Calculated properties

orthorhombic Pd4GeSi3 in Cmc21 | AM05 | formation energy: -0.61 eV per atom
In3Ga2N5 in C2/m | PET-MAD-S 1.6 (machine-learned potential) | formation energy: 0.01 eV per atom
tetragonal cadmium diphosphide | PBEsol+D3 (remark: doubtful: it includes the strain energy of another functional's geometry) | formation energy: -0.13 eV per atom
Hf3Nb2WN6 in Cmmm | revTPSS (remark: doubtful: it includes the strain energy of another functional's geometry) | formation energy: -1.21 eV per atom
Rb3MnF7 in P4/mbm | PBE+U | formation energy: -2.91 eV per atom
orthorhombic PdCo2Si6 in Immm | DFT-PBE (remark: doubtful: it includes the strain energy of another functional's geometry) | formation energy: -0.37 eV per atom
monoclinic InSc5N6 in C2/m | DFT-r2SCAN (remark: doubtful: it includes the strain energy of another functional's geometry) | formation energy: -1.81 eV per atom
Hf2Cd in I4/mmm | DFT-PBEsol | formation energy: -0.11 eV per atom
Fe2MnNi5 in Pmmm | SevenNet-0 (machine-learned potential) | formation energy: 0.01 eV per atom
trigonal AlYBN3 in P3m1 | SevenNet-l3i5 (machine-learned potential) | formation energy: -0.69 eV per atom
rhombohedral GaAlSc8N10 in R-3m | PET-OMAD-S (machine-learned potential) | formation energy: -1.81 eV per atom
rhombohedral GaAg2Ba in R-3m | DFT-PBEsol | formation energy: -0.24 eV per atom
orthorhombic Al4VNbSc2Sb4 in C222 | PW91 (remark: doubtful: it includes the strain energy of another functional's geometry) | formation energy: -0.23 eV per atom
trigonal TaSi3C2Ge2 in P3m1 | PET-OMat-S (machine-learned potential) (remark: doubtful: it includes the strain energy of another functional's geometry) | formation energy: 0.19 eV per atom
monoclinic In2ScYN4 in Pm | DFT-PBEsol | formation energy: -0.89 eV per atom
In2Al4P3As3 in Cm | SCAN (remark: doubtful: it includes the strain energy of another functional's geometry) | formation energy: -0.56 eV per atom
orthorhombic WTi2HfO8 in Imm2 | r2SCAN+rVV10 (remark: doubtful: it includes the strain energy of another functional's geometry) | formation energy: -3.17 eV per atom
rhombohedral ZnMg3O4 in R-3m | DFT-PBEsol | formation energy: -2.46 eV per atom
33R-silicon carbide in R3m | DFT-r2SCAN | formation energy: -0.36 eV per atom; vs measured: SiC (phase not stated): formation enthalpy -15 kcal/mol (298 K)
orthorhombic PbSnO3 (lead metastannate) in Amm2 | r2SCAN+rVV10 (remark: doubtful: it includes the strain energy of another functional's geometry) | formation energy: -1.72 eV per atom
MoReSe4 in P-6m2 | DFT (LDA) (remark: doubtful: it includes the strain energy of another functional's geometry) | formation energy: -0.40 eV per atom
tetragonal Ba5Si3 in I4/mcm | DFT-PBEsol (remark: doubtful: it includes the strain energy of another functional's geometry) | formation energy: -0.37 eV per atom; vs measured: Ba5Si3 (P4/ncc): formation enthalpy -339.2 kJ/mol, or -0.4394 eV/atom (powder, Knudsen effusion vapour pressures)
tetragonal Ni3PtSi8 in P4/mmm | SevenNet-l3i5 (machine-learned potential) | formation energy: -0.39 eV per atom
CsCl-type AgMg | SevenNet-l3i5 (machine-learned potential) | formation energy: -0.24 eV per atom; vs measured: formation enthalpy -36.9 kJ/mol (at 273 K, by solution calorimetry)